Crystal & Space group & System & experimental value & Functional & Bulk modulus [GPa] \\
\hline
Ag1 Ni2 Sb1 & Fm-3m, cubic & - & - & DFT-PBEsol & 156 \\
MgHfZn2 & Fm-3m & - & - & HSE12 & 87 \\
As1 Ga2 In1 N2 & P3m1, trigonal & - & - & DFT-PBEsol & 109 \\
Au4 In1 La1 Zn1 & I-4m2, tetragonal & - & - & SevenNet-l3i5 (machine-learned potential) & 95 \\
Ge1 Hf1 Mg2 Se6 & R3, rhombohedral & - & - & DFT-PBEsol & 62 \\
Zr2InSn & P4/mmm & - & - & PET-OMAD-S (machine-learned potential) & 103 \\
Nb1 Pt1 & P4/mmm, tetragonal & - & - & DFT-PBEsol & 259 \\
Ag1 In1 Sc2 & Pmmm, orthorhombic & - & - & DFT-PBEsol & 83 \\
Cu2 Ga1 Se4 Y1 & I-42m, tetragonal & - & - & N12 & 59 \\
N4 Nb2 Ta1 Zr1 & P4mm, tetragonal & - & - & DFT-PBEsol & 319 \\
Cu2SnSSe2 & Cmc21 & - & - & PET-MAD-S 1.6 (machine-learned potential) & 64 \\
Cu1 Rh1 Zn4 & I4/mmm, tetragonal & - & - & MACE-MPA-0 (machine-learned potential) & 90 \\
Ga1 Sc1 Y1 & P4/nmm, tetragonal & - & - & DFT-PBEsol & 66 \\
In2 S1 Y2 & R-3m, rhombohedral & - & - & DFT-PBEsol & 61 \\
Ti3Pd3GeSi2 & P-62m & - & - & DFT-PBEsol & 176 \\
Al1 Mo10 Sn1 & C2/m, monoclinic & - & - & DFT-PBEsol & 243 \\
RbNa2CuO2 & I4/mmm & - & - & DFT-PBEsol & 42 \\
zinc-blende beryllium selenide & F-43m, cubic & at 20 GPa & BeSe (zinc blende (B3), F-43m) at ambient pressure: bulk modulus = 92.2 GPa (powder, 300 K) & AFQMC & 154 \\
La1 Rh2 Zn3 & P6/mmm, hexagonal & - & - & DFT-PBEsol & 123 \\
ordered Mg$_{0.4}$Cd$_{0.4}$Zn$_{0.2}$Se & I-4m2, tetragonal & - & - & DFT-PBEsol & 52 \\
Hf1 Ni1 Pd1 Pt1 & Pmmm, orthorhombic & - & - & DFT-PBEsol & 220 \\
C3 Hf1 Ta1 V1 & Imm2, orthorhombic & - & - & PET-OMAD-S (machine-learned potential) & 261 \\
In1 Sc3 Se6 Tl2 & C2/m, monoclinic & - & - & PET-MAD-S 1.6 (machine-learned potential) & 44 \\
Ca1 Mg1 O4 Sr2 & Cmmm, orthorhombic & - & - & rigid-ion Morse (force field) & 80 \\